TiMnPtAl (space group F4̄3m, #216), cobalt dopant on a platinum site, 1 in 8 / GGA-PBEsol (remark: doubtful: the moment doesn't fit the electron count, so bands are partly filled on this k-mesh) / M_tot per cell 0.778 Bohr magnetons / largest single-site spin moment (m_max) 0.362 Bohr magnetons
ordered PuAs₀.₇₅P₀.₂₅ (space group Pm3̄m, #221) / PBEsol+SOC / calculated band gap 0.0 eV
Ta4Re2MoIr (space group Pmmm) / r2SCAN meta-GGA / atomic volume 16 A^3/atom
Zr5Sn3S (space group P63/mcm), neutral Sn interstitial, 36-atom cell / N12 (remark: doubtful: the average over energy may be far from the value at the Fermi level itself, and can even change the other way) / near-Fermi-level density of states (DOS, window half-width ≈ 0.4 eV) 0.508 states/eV per atom
germanium phosphide (space group R3m, #160), sheet, 4 layers / HSE06+D3(BJ) / calculated direct gap Eg,dir 2.033 eV; vs experimental value: bulk GeP (C2/m): band gap 0.9 eV
CsCaMnCl₆ (space group C2, #5), (100) surface plane, 6.9 Å film / GGA-PBEsol / surface energy γ 0.1 J/m^2
Ca2Mg9La (space group C2/m), Zn substituting for Mg (site 3 of 3), 1 in 27 / r2SCAN meta-GGA / energy of substitution -0.2 eV
UAsSb (space group P4/nmm, #129) / DFT-LDA / near-Fermi-level density of states (DOS, window half-width ≈ 0.4 eV) 2.049 states/eV per atom / largest single-site spin moment (m_max) 1.571 Bohr magnetons